{"compound": "tetragonal CeC2", "space_group": "I4/mmm", "method": "rVV10", "spin magnetic moment of Ce [μ_B]": 0.00, "lab value": "ordered moment 1.74 μB (for Ce, at 5 K, by neutron diffraction, on a powder)"}